DFT results

Crystal, Symmetry, measured, Theory, Result
HfSnO4, Pmmm, -, Boltzmann equation in r2SCAN, "relative coherence contribution to the lattice thermal conductivity at 300 K (BTE, r2SCAN) 1.39 %; ratio of maximum to minimum directional lattice thermal conductivity at 300 K from the Boltzmann transport equation with the r2SCAN functional 1.82; lowest principal lattice thermal conductivity at 300 K from the phonon Boltzmann equation with r2SCAN force constants 20.06 W m⁻¹ K⁻¹; average relative linewidth ⟨Γ/ω⟩ at 300 K from the r2SCAN phonon Boltzmann equation 1.09 %; r²SCAN-calculated mean κ_ph at 300 K 26.4 W m⁻¹ K⁻¹"
SnF4, I4/mmm, -, Boltzmann equation in r2SCAN+rVV10, "relative coherence contribution to the lattice thermal conductivity at 300 K (BTE, r2SCAN) 6.08 %; ratio of maximum to minimum directional lattice thermal conductivity at 300 K from the Boltzmann transport equation with the r2SCAN functional 3.74; lowest principal lattice thermal conductivity at 300 K from the phonon Boltzmann equation with r2SCAN force constants 2.15 W m⁻¹ K⁻¹; average relative linewidth ⟨Γ/ω⟩ at 300 K from the r2SCAN phonon Boltzmann equation 3.09 %; average lattice thermal conductivity at 300 K (r2SCAN, dispersion-corrected for layered and chain structures) 6.10 W m⁻¹ K⁻¹"
Zn2Ge3O8, No. 212, -, Boltzmann equation in r2SCAN, "relative coherence contribution to the lattice thermal conductivity at 300 K (BTE, r2SCAN) 4.65 %; ratio of maximum to minimum directional lattice thermal conductivity at 300 K from the Boltzmann transport equation with the r2SCAN functional 1.00; lowest principal lattice thermal conductivity at 300 K from the phonon Boltzmann equation with r2SCAN force constants 10.97 W m⁻¹ K⁻¹; average relative linewidth ⟨Γ/ω⟩ at 300 K from the r2SCAN phonon Boltzmann equation 1.44 %; isotropic average of the lattice thermal conductivity tensor at 300 K (Boltzmann transport, r2SCAN meta-GGA) 10.97 W m⁻¹ K⁻¹"
beta-InSe, -, "InSe (R3m): thermal conductivity = 0.76 W/(m K) (along c, 295 K, time-domain thermoreflectance)", Boltzmann equation in r2SCAN+rVV10, "relative coherence contribution to the lattice thermal conductivity at 300 K (BTE, r2SCAN) 0.00 %; ratio of maximum to minimum directional lattice thermal conductivity at 300 K from the Boltzmann transport equation with the r2SCAN functional 7.19; lowest principal lattice thermal conductivity at 300 K from the phonon Boltzmann equation with r2SCAN force constants 1.68 W m⁻¹ K⁻¹; average relative linewidth ⟨Γ/ω⟩ at 300 K from the r2SCAN phonon Boltzmann equation 0.90 %; isotropic average of the lattice thermal conductivity tensor at 300 K (Boltzmann transport, r2SCAN meta-GGA) 8.63 W m⁻¹ K⁻¹; direction-averaged lattice thermal conductivity κ_L for 20 nm grains at 300 K from dispersion-corrected r2SCAN 2.02 W m⁻¹ K⁻¹"
Mg7SiN6, Ibam, -, Boltzmann equation in r2SCAN, "relative coherence contribution to the lattice thermal conductivity at 300 K (BTE, r2SCAN) 10.67 %; ratio of maximum to minimum directional lattice thermal conductivity at 300 K from the Boltzmann transport equation with the r2SCAN functional 1.22; lowest principal lattice thermal conductivity at 300 K from the phonon Boltzmann equation with r2SCAN force constants 7.33 W m⁻¹ K⁻¹; average relative linewidth ⟨Γ/ω⟩ at 300 K from the r2SCAN phonon Boltzmann equation 1.89 %; r²SCAN-calculated mean κ_ph at 300 K 8.4 W m⁻¹ K⁻¹"
Mo3Ga4Mn2BeMgO16, No. 186, -, Boltzmann equation in r2SCAN, "relative coherence contribution to the lattice thermal conductivity at 300 K (BTE, r2SCAN) 6.60 %; average relative linewidth ⟨Γ/ω⟩ at 300 K from the r2SCAN phonon Boltzmann equation 1.57 %"
ZrYO3, No. 5, -, Boltzmann equation in r2SCAN, "relative coherence contribution to the lattice thermal conductivity at 300 K (BTE, r2SCAN) 28.13 %; ratio of maximum to minimum directional lattice thermal conductivity at 300 K from the Boltzmann transport equation with the r2SCAN functional 1.11; lowest principal lattice thermal conductivity at 300 K from the phonon Boltzmann equation with r2SCAN force constants 2.61 W m⁻¹ K⁻¹; average relative linewidth ⟨Γ/ω⟩ at 300 K from the r2SCAN phonon Boltzmann equation 3.78 %; isotropic average of the lattice thermal conductivity tensor at 300 K (Boltzmann transport, r2SCAN meta-GGA) 2.74 W m⁻¹ K⁻¹; mean phonon thermal conductivity κ_ph at 300 K and 50 nm grain size calculated with the r2SCAN functional 1.8 W m⁻¹ K⁻¹"
In2CuAsTe2, No. 119, -, Boltzmann equation in r2SCAN+rVV10, "relative coherence contribution to the lattice thermal conductivity at 300 K (BTE, r2SCAN) 0.90 %; ratio of maximum to minimum directional lattice thermal conductivity at 300 K from the Boltzmann transport equation with the r2SCAN functional 1.50; lowest principal lattice thermal conductivity at 300 K from the phonon Boltzmann equation with r2SCAN force constants 6.48 W m⁻¹ K⁻¹; average relative linewidth ⟨Γ/ω⟩ at 300 K from the r2SCAN phonon Boltzmann equation 1.36 %; average κ_lat (r2SCAN+vdW, 300 K) 8.7 W m⁻¹ K⁻¹"